Computed values

We ran r2SCAN on Zn3O(SO4)2 (space group Cmcm) and found that its Bader partial charge averaged over Zn sites is 1.44 e, its Bader partial charge averaged over S sites is 4.12 e and its Bader partial charge averaged over O sites is -1.40 e.
When Mg2Pt9Sb (space group #123) is calculated with r2SCAN, the real relative permittivity (n² − k²) at 633 nm is 0.44 and the ε2 at 633 nm is 39.
When Cs3BO3 (space group Pbam) is calculated with r2SCAN, the Eg (r2SCAN, no SOC) is 3.16 eV.
When C2H4O6P2Sn2 (space group #14) is calculated with r2SCAN+rVV10, the C44 is 19.0 GPa, the C55 is 27.0 GPa, the C66 is 29.3 GPa, the C15 is 10.6 GPa, the C25 is 7.5 GPa and the C35 is 11.3 GPa.
We ran r2SCAN on Y2RhAuAl4 (space group Amm2) and found that its Rh-site Vzz is 3.06 ×10²¹ V/m² and its asymmetry parameter η of the Rh EFG tensor is 0.04.
When Ni4Rh2Zn (space group C2/m) is calculated with r2SCAN, the Drude plasma energy ħΩ_p is 4.48 eV, the √⟨v_F²⟩ is 3.37 ×10⁵ m/s, the product of resistivity and mean free path is 10.8 ×10⁻¹⁶ Ω m², the minimum plasma energy ħω_p is 4.10 eV, the largest principal value of ωp is 4.81 eV and the figure of merit ρλ along the optimal transport axis is 10.2 ×10⁻¹⁶ Ω m².
When C2H5N9O (space group #14) is calculated with r2SCAN+rVV10, the electron m* (∥ b) is 5.2 m_e, the mn* at 5° to the bc-plane normal is 13 m_e and the conduction-band effective mass at 5° from the c axis is 18 m_e.
When Ru2HfIn (space group #123) is calculated with r2SCAN, the electron occupation of the 5p subshell per indium atom is 2.2 and the normalized first moment of the occupied In 5p projected density of states about EF is -3.16 eV.
When Sr5BiNi2O10 (space group #139) is calculated with HSE06, the calculated energy gap is 0.0 eV.
When K4PtO4 (space group #12) is calculated with r2SCAN, the cohesion energy calculated with SO coupling is 3.50 eV atom⁻¹.
When Cu2ZnO4 (space group #88) is calculated with r2SCAN, the K/G is 3.41, the vl is 6.19 km/s, the shear wave velocity is 2.84 km/s, the Debye-averaged speed of sound is 3.20 km/s, the T_Debye is 440 K and the theoretical minimum κL is 1.4 W/(m·K).
When Ga8BiAs7 (space group F-43m) is calculated with r2SCAN, the average atomic basin volume of gallium from Bader analysis is 17.4 Å³, the average atomic basin volume of bismuth from Bader analysis is 35.0 Å³ and the average atomic basin volume of arsenic from Bader analysis is 29.5 Å³.
We ran r2SCAN on Ba3Gd2O7 (space group #139) and found that its compression modulus is 95 GPa.
We ran r2SCAN on Pb3O5 (space group #64) and found that its calculated minimum direct band gap is 1.29 eV and its calculated electronic band gap Eg with SOC included is 1.31 eV.
We ran r2SCAN on HfMnPd14 (space group #123) and found that its V/N is 15 Å³/atom.
We ran r2SCAN on Ca8Mg2In (space group #44) and found that its unscreened free-carrier plasma energy ħω_p is 2.37 eV, its lowest bare plasma energy over all polarisations is 2.13 eV, its lowest volume plasmon energy Ep is 9.37 eV, its −ε′/ε″ (633 nm) is 0.96, its solar absorptance αs (opaque) is 33 % and its visible light transmittance of a 10 nm film is 46 %.
We ran r2SCAN on TlVO(SO4)2 (space group #19) and found that its effective hole mass parallel to a is 2.3 m_e, its hole effective mass along b is 5.3 m_e and its hole eff. mass (c direction) is 14 m_e.
We ran r2SCAN+rVV10 on Ge2AsTe6 (space group #15) and found that its shear modulus is 13.9 GPa, its elastic modulus is 37.0 GPa, its Poisson's ratio is 0.33, its theoretical density is 6.40 g/cm^3, its bulk modulus is 34.8 GPa and its AU is 1.6.
When PrDyO2(OH)2 (space group Pm) is calculated with r2SCAN, the V/N is 12 Å³/atom.
We ran r2SCAN on BaMg2Ga3 (space group #63) and found that its real relative permittivity (n² − k²) at 633 nm is -0.18 and its ε2 at 633 nm is 27.
We ran r2SCAN+U shifted to the HSE06 gap on NiTi3Sb2(PO4)6 (space group R3) and found that its refractive index for 589 nm light polarised normal to the c axis is 1.58 and its n (E ∥ c, λ = 589 nm) is 0.98.
When monoclinic ZnSiO3 pyroxene is calculated with r2SCAN, the shear modulus is 51.9 GPa, the elastic modulus is 130 GPa, the Poisson's ratio is 0.25, the theoretical density is 4.24 g/cm^3, the bulk modulus is 68.3 GPa and the AU is 1.5. As measured, ZnSiO3 (C2/c) has a bulk modulus of 73.9 GPa (single crystal, single-crystal X-ray P-V data to 1.92 GPa). As measured, ZnSiO3 (amorphous) has a density of 3.86 g/cm³ (glass).
We ran r2SCAN on CePd2Al2 (space group #129) and found that its magnetization M is 0.3 μB per atom.
When Ba5IrIn (space group #15) is calculated with r2SCAN, the formation energy from the elements is -0.3 eV atom⁻¹.